Simulation summary

We ran r²SCAN on cubic intermetallic ErV2Al20 (Fd-3m, No. 227) and found that its volume per atom is 16.1 Å³ per atom. Measurements on it find a volume of 16.63 Å³/atom (diffraction).

When tetragonal copper beryllium tin telluride (Cu2BeSnTe4) (I-4, No. 82) is calculated with the study of doping limits (r²SCAN, against HSE06's band edges), the E_C − E_F at the n-type doping limit is 0.28 eV, the VBM-referenced Fermi energy at the hole-doping limit is -0.15 eV and the larger of the n-type and p-type doping limits is 0.28 eV.